Simulation summary

- Cs3As2Cl9 [P-3m1]: MS-PBEl volume 34.5 Å³/atom
- Cs2MgH4 (cesium magnesium hydride) [I4/mmm, #139], +0.8% [100] uniaxial strain: HSE06 volume 19.9 Å³/atom; vs experiment: unstrained Cs2MgH4 (Pnma): volume = 23.59 Å³/atom (diffraction)
- CF5NS2 [P-1]: r²SCAN+D3(BJ) volume 14.9 Å³/atom; vs experiment: volume = 15.72 Å³/atom (diffraction)
- GaAl2BSb4 [Pm]: HSE06 volume 26.1 Å³/atom
- Al2As3B2P [Cm, #8]: r2SCAN volume 17.7 Å³/atom
- Br3Cl2In3Tl2 [Cm, #8]: BEEF-vdW volume 38.5 Å³/atom
- C6N4 [P21/c], at 0.5 GPa: rVV10 volume 14.4 Å³/atom
- TaCuIrAl intermetallic [Pmmm, #47]: r2SCAN volume 14.7 Å³/atom
- Al6AsP4Sb [P3m1, #156]: HISS volume 22.0 Å³/atom
- AgCsF6Se [P312, #149]: PET-MAD-S 1.6+D3(BJ) (machine-learned potential) volume 21.1 Å³/atom
- ilmenite-type O3TiZn: PET-MAD-S 1.6 (machine-learned potential) volume 10.3 Å³/atom
- OSeTi2 [P-62m, #189]: BEEF-vdW volume 14.1 Å³/atom